C11: theory against experiment

LiNbO3-type LiTaO3: calculated: PBEsol 234.8 GPa; r2SCAN 241.5 GPa; LDA 249.2 GPa | expt.: 230 GPa; 237.8 GPa (trigonal, single crystal, 293 K, ultrasonic)
B20 MnSi: calculated: r2SCAN 352 GPa; PBE 394.7 GPa; PBEsol 415.7 GPa | expt.: 316.5 GPa (cubic B20, single crystal, 300 K, resonant ultrasound spectroscopy); 321 GPa (B20 cubic, 6.5 K); 320.4 GPa (cubic B20, single crystal, 34 K, resonant ultrasound spectroscopy); 320.6 GPa (single crystal, 6.5 K, ultrasonic pulse-echo)
zinc-blende GaSb (F-43m): calculated: HSE06 87 GPa; PBEsol 80.3 GPa; r2SCAN 83.68 GPa | expt.: 88.3 GPa (zincblende, 300 K); 88.34 GPa (single crystal, 300 K)
tetragonal Mo5Si3 (I4/mcm): calculated: r2SCAN 459 GPa | expt.: 446 GPa (single crystal)
PbTiO3 (P4mm): calculated: PBEsol 253.4 GPa | expt.: 235 GPa (perovskite, 300 K, Brillouin scattering); 237 GPa (tetragonal)
rock-salt SrO: calculated: PBEsol 185.5 GPa; HSE06 175.6 GPa; PBE 160.9 GPa | expt.: 160.1 GPa (rock salt, single crystal); 173 GPa (NaCl type, single crystal, 298 K, adiabatic); 170 GPa (298 K); 168.2 GPa (single crystal, 240 K)
graphite (C) (P63/mmc): calculated: optB88-vdW 1033 GPa; LDA 1088 GPa; r²SCAN+rVV10 1106 GPa | expt.: 1060 GPa (graphite, velocity of sound); 1109 GPa (single crystal, 300 K)
LuNi2B2C (I4/mmm): calculated: HSE06 288 GPa; LDA 317 GPa; PBEsol 299 GPa | expt.: 293.9 GPa (77 K, ultrasonic phase method)